Sn5MgO6 (Pmm2), 2D sheet, 1 ML
functional: r²SCAN+rVV10
remark: doubtful
CBM depth below vacuum: 2.76 eV

SnGe4Si7 (P1), neutral Si vacancy (site 6 of 7), 24-atom cell
functional: GFN1-xTB (tight binding)
calculated E_gap (HOMO-LUMO): 0.000 eV

rocksalt gallium(III) nitride (Fm-3m)
functional: DFT (PBEsol)
remark: doubtful
low-frequency dielectric constant: 57.4
lab value: GaN (hexagonal, P63mc): static permittivity = 9 (298 K)

MoTiN (100) (I-4m2), 6.3 Å thick layer
functional: DFT (PBEsol)
average nearest-neighbour interatomic distance: 2.021 Å
distance between the top and bottom atomic planes of the slab: 4.585 Å
minimum interatomic distance: 1.967 Å

monoclinic dilithium carbonate (001), 8.4 Å thick layer
functional: DFT (PBE)
ionisation energy: 6.04 eV

Al4Ti (110) (C2/m), 9.0 Å thick layer
functional: DFT (PBEsol)
workfunction: 4.21 eV

zirconium orthogermanate (ZrGeO4) (I41/a)
functional: PET-OMAD-S (machine-learned potential)
volume per atom: 10.4 A^3/atom
lab value: volume = 10.41 Å³/atom (diffraction)

CuSrP (P63/mmc), neutral vacancy on the P sublattice (VP), 24-atom supercell, elemental reference states
functional: DFT (PBE)
remark: doubtful: it includes the strain energy of another functional's geometry
formation energy: 3.60 eV

HgCdSTe (11-20) (P3m1), 8.7 Å thick layer
functional: DFT (r2SCAN)
remark: doubtful: it includes the strain energy of another functional's geometry
γ_surf: 0.15 J m-2

InAlSc4N6 (C2/m)
functional: DFT (r2SCAN)
volume per atom: 11.1 A^3/atom

HfGeZr2S8 (P-42m), neutral vacancy on the S sublattice (VS) (4-fold site), 24 atoms per supercell
functional: HSE06@PBE
calculated largest eigenvalue gap in the neighborhood of the Fermi level: 1.998 eV
calculated E_gap (HOMO-LUMO): 1.998 eV

GaInO3 II (10-10), 5.8 Å thick layer
functional: DFT (PBEsol)
calculated VBM–CBM gap: 1.36 eV
lab value: bulk GaInO3 (β-Ga2O3 type, C2/m): band gap = 3.3 eV (approximate)